First-principles data

Compound, Space group, System, Functional, Remark, Result, observed
Al2TeSe, "R3m, no. 160", -, CHGNet 0.3.0+D3(BJ) (machine-learned potential), without LO-TO splitting, highest zone-center phonon frequency 402 cm-1, -
CdPbP2, "P-4m2, no. 115", at 2 GPa, HSEsol, -, computed band gap 0.00 eV, -
MgS, F-43m, -, r2SCAN, -, bulk modulus 60 GPa, "MgS (Fm-3m): bulk modulus = 78.9 GPa (powder, high-pressure equation of state)"
Se, "Pm-3m, no. 221", -, PET-MAD-S 1.6 (machine-learned potential), doubtful: it includes the strain energy of another functional's geometry, energy relative to the C2/m structure 5.35 meV/atom, -